Computed values

At the r2SCAN+rVV10 level, AgSeS2O8 in C2/m, monoclinic shows a bulk/shear modulus ratio of 2.15, a compressional wave velocity of 3.70 km s⁻¹, a transverse sound velocity of 1.98 km s⁻¹, an average acoustic velocity of 2.21 km s⁻¹, a Debye temperature (Θ_D) of 277 K and a minimum phonon thermal conductivity of 0.75 W/(m·K).
At the r2SCAN level, KInW2O8 in P-3m1, trigonal shows a bulk/shear modulus ratio of 2.01, a compressional wave velocity of 3.48 km s⁻¹, a transverse sound velocity of 1.90 km s⁻¹, an average acoustic velocity of 2.12 km s⁻¹, a Debye temperature (Θ_D) of 242 K and a minimum phonon thermal conductivity of 0.59 W/(m·K).
At the r2SCAN+rVV10 level, Sr5P8 in C2/m, monoclinic shows a bulk/shear modulus ratio of 1.45, a compressional wave velocity of 5.35 km s⁻¹, a transverse sound velocity of 3.20 km s⁻¹, an average acoustic velocity of 3.55 km s⁻¹, a Debye temperature (Θ_D) of 358 K and a minimum phonon thermal conductivity of 0.75 W/(m·K).
According to r2SCAN, K2ZnF4 in I4/mmm, tetragonal has a bulk/shear modulus ratio of 2.23, a compressional wave velocity of 4.98 km s⁻¹, a transverse sound velocity of 2.64 km s⁻¹, an average acoustic velocity of 2.95 km s⁻¹, a Debye temperature (Θ_D) of 354 K and a minimum phonon thermal conductivity of 0.93 W/(m·K).
According to r2SCAN+U, Ni2O(SO4) in C2/m, monoclinic has a bulk/shear modulus ratio of 2.15, a compressional wave velocity of 5.63 km s⁻¹, a transverse sound velocity of 3.02 km s⁻¹, an average acoustic velocity of 3.37 km s⁻¹, a Debye temperature (Θ_D) of 437 K and a minimum phonon thermal conductivity of 1.2 W/(m·K).
According to r2SCAN, YCrC2 in P6_3/mmc, hexagonal (remark: metallic, and in good metals electrons carry most of the heat) has a bulk/shear modulus ratio of 1.32, a compressional wave velocity of 7.47 km s⁻¹, a transverse sound velocity of 4.59 km s⁻¹, an average acoustic velocity of 5.06 km s⁻¹, a Debye temperature (Θ_D) of 659 K and a minimum phonon thermal conductivity of 1.8 W/(m·K).
At the r2SCAN level, Sc8Se3S4 in C2/m, monoclinic (remark: metallic, and in good metals electrons carry most of the heat) shows a bulk/shear modulus ratio of 1.88, a compressional wave velocity of 6.07 km s⁻¹, a transverse sound velocity of 3.39 km s⁻¹, an average acoustic velocity of 3.77 km s⁻¹, a Debye temperature (Θ_D) of 416 K and a minimum phonon thermal conductivity of 0.98 W/(m·K).
At the r2SCAN level, ZnAs in P-1, triclinic (remark: metallic, and in good metals electrons carry most of the heat) shows a bulk/shear modulus ratio of 1.92, a compressional wave velocity of 4.20 km s⁻¹, a transverse sound velocity of 2.33 km s⁻¹, an average acoustic velocity of 2.59 km s⁻¹, a Debye temperature (Θ_D) of 281 K and a minimum phonon thermal conductivity of 0.65 W/(m·K).
According to r2SCAN, MgPd4Zn in C2/m (remark: metallic, and in good metals electrons carry most of the heat) has a bulk/shear modulus ratio of 2.98, a compressional wave velocity of 4.64 km s⁻¹, a transverse sound velocity of 2.23 km s⁻¹, an average acoustic velocity of 2.51 km s⁻¹, a Debye temperature (Θ_D) of 305 K and a minimum phonon thermal conductivity of 0.84 W/(m·K).
Experiment gives Mn3Si2Te6 (P-31c) a Debye temperature of 159 K (trigonal, single crystal, calorimetric, heat-pulse relaxation calorimetry). According to r2SCAN+rVV10, Mn3Si2Te6 in P-31c, trigonal has a bulk/shear modulus ratio of 1.59, a compressional wave velocity of 3.65 km s⁻¹, a transverse sound velocity of 2.13 km s⁻¹, an average acoustic velocity of 2.36 km s⁻¹, a Debye temperature (Θ_D) of 233 K and a minimum phonon thermal conductivity of 0.48 W/(m·K).
At the r2SCAN level, SrZnPF in P4/nmm, tetragonal shows a bulk/shear modulus ratio of 1.71, a compressional wave velocity of 5.01 km s⁻¹, a transverse sound velocity of 2.87 km s⁻¹, an average acoustic velocity of 3.19 km s⁻¹, a Debye temperature (Θ_D) of 361 K and a minimum phonon thermal conductivity of 0.87 W/(m·K).
According to r2SCAN, Zr3Pd3ZnIn2 in Amm2, orthorhombic (remark: metallic, and in good metals electrons carry most of the heat) has a bulk/shear modulus ratio of 2.33, a compressional wave velocity of 4.90 km s⁻¹, a transverse sound velocity of 2.56 km s⁻¹, an average acoustic velocity of 2.87 km s⁻¹, a Debye temperature (Θ_D) of 321 K and a minimum phonon thermal conductivity of 0.79 W/(m·K).